| Formula | Symmetry | lab value | Theory | ΔHf [eV/atom] |
|---|---|---|---|---|
| Co5Ge | C2/m | - | r²SCAN | 0.01 |
| MgPdInSb3 | P3m1 | - | r2SCAN+rVV10 | -0.31 |
| Mn2InTiTe5 | P4/mmm | - | r2SCAN+rVV10 | -0.30 |
| CoPb | P4/nmm | - | r²SCAN | 0.33 |
| CaFeSn3 | Pm-3n | - | r²SCAN | -0.18 |
| NaMgSb | F-43m | - | r²SCAN | -0.59 |
| Fe2Co4AlGe | Amm2 | - | r²SCAN | -0.29 |
| La3MoAs5 | P63/mcm | - | r2SCAN+rVV10 | -1.23 |
| Ti5Mn4 | I4/mmm | - | r²SCAN | -0.04 |
| Ga2O2(SeO3) | P-1 | - | r2SCAN+rVV10 | -1.60 |
| Ta4Si | P-1 | - | r²SCAN | -0.27 |
| rutile-type PdF2 | P42/mnm | formation enthalpy = -495 kJ/mol, or -1.71 eV per atom (at 298 K, by solution calorimetry) | r²SCAN | -1.41 |